Calculated properties

According to r²SCAN, VNb2EuN4 [P-3m1, #164] has a maximum atomic magnetic moment μ_max of 6.45 μ_B, a magnetisation μ0M of 1.05 T, a magnitude of the spin polarization at the Fermi level of 91 % and a lowest energy among non-FM spin configurations, referenced to FM of 25 meV per magnetic atom. At the HSEsol level, CdKAs [P-6m2, #187] shows a calculated band gap of 0.32 eV. According to PBE, CsBr [Cmcm] has a crystal density of 3.83 g/cm³, an energy above the lowest-energy combination of other phases of 37 meV atom⁻¹ and an atomization energy per atom of 2.82 eV per atom. In experiments on CsBr (Pm-3m), the density is 4.43 g/cm³ (initial density of shock specimen) and the cohesive energy is 139.7 kcal/mol (experimental atomization energy per formula unit). At the r2SCAN+U level, VAgF7 [P-1, #2] shows a magnetic moment of 0.00 μB/atom. According to r2SCAN linear response, Monte Carlo, lanthanum chromite [R-3c, #167] has a Néel point calculated by the linear-response method of 231 K. As measured, LaCrO3 (Pnma) has a Néel temperature of 282 K. According to r²SCAN, Zn2Mg4Pm [Fmmm, #69] has a crystal density of 4.16 g/cm³, an energy above the lowest-energy combination of other phases of 78 meV atom⁻¹ and a D(EF) of 0.55 per eV per atom. At the r2SCAN+rVV10 level, KGeCl3 [P213] shows a formation energy of -1.50 eV per atom. At the PBE level, MnTiNaH6 [F-43m, #216] shows a magnetic moment of 0.00 μB/atom. At the PBE level, GeSi2O6 [Fdd2, #43] shows a crystal density of 2.63 g/cm³ and an atomization energy per atom of 5.89 eV per atom. At the r²SCAN level, Ti4C3N [Pm-3m, #221] shows a magnetic moment of 0.00 μB/atom. According to r2SCAN+rVV10, lead(II) oxide [Pnma, #62] has a compression modulus of 27 GPa. Measurements on PbO (massicot (β-PbO), Pbcm) find a bulk modulus of 23 GPa (298 K, isothermal). According to r2SCAN+U, manganese dioxide [I4/m, #87] has a magnetic moment of 0.00 μB/atom. At the PBEsol+U+V level, manganese(II) oxide [P-6m2, #187] (element: Mn) shows a mean U_LR of 5.86 eV, a mean linear-response V (metal–ligand) of 0.59 eV and a d-orbital contribution to the valence band maximum from PBEsol+U+V of 27 %. According to PBE, antimony(III) oxyfluoride [P212121, #19] has a volume per atom of 19.4 A^3/atom. In the lab, SbOF (Pnma) shows a volume of 16.62 Å³/atom (diffraction). At the r2SCAN+rVV10 level, iron oxychloride [Pca21, #29] shows a maximum atomic magnetic moment μ_max of 3.56 μ_B, a magnetisation μ0M of 0.00 T and a lowest energy among non-FM spin configurations, referenced to FM of -296 meV per magnetic atom. At the r²SCAN level, Ca2CsBr5 [I4/mcm, #140] shows a volume per atom of 32.9 A^3/atom. At the r2SCAN+D4 level, boron triiodide [P63/m, #176] shows a volume per atom of 39.7 A^3/atom. Measurements on it find a volume of 38.48 Å³/atom (diffraction). At the r2SCAN+rVV10 level, BeHPO4·5H2O [P1, #1] shows a calculated band gap of 5.92 eV. According to r²SCAN, AgCaSb [Pnma, #62] has a calculated band gap of 0.18 eV. At the r2SCAN+U level, sodium cobalt silicate [Pc, #7] shows a maximum atomic magnetic moment μ_max of 2.50 μ_B, a magnetisation μ0M of 0.00 T and a lowest energy among non-FM spin configurations, referenced to FM of -1 meV per magnetic atom. Experimentally, Na2CoSiO4 (phase not stated) has an ordered moment of 2.7 μB (for Co, 1.2 K). At the r²SCAN level, ZnSrSb2 [Pnma, #62] shows a formation energy of -0.69 eV per atom. At the PBE level, Sr2NO6H3 [P-62m, #189] shows a calculated band gap of 2.96 eV. At the a learned potential, on a structure that the potential relaxed and DFT didn't level, magnesium hexafluorozirconate [Fm-3m, #225] shows a MLIP-relaxed volume (no DFT relaxation) of 15.64 A^3/atom, an energy of formation ΔEf from a machine-learned interatomic potential at the geometry optimized with that potential rather than DFT of -3.949 eV per atom and a MLP-predicted formation energy with respect to competing phases for a structure relaxed by the MLP only, without DFT of -3 meV atom⁻¹. At the BEEF-vdW level, IrZr2 [I4/mcm, #140] (compare: structure) shows a DFT formation energy E_form (BEEF-vdW) of -0.658 eV per atom, a BEEF-vdW ensemble spread in E_form of 0.103 eV per atom, a standard deviation σ of ΔE vs. the lower-energy crystal structure in the trial report of 35 meV atom⁻¹ and an ensemble probability of a negative energy relative to the trial's reported lower-energy structure of 41 %.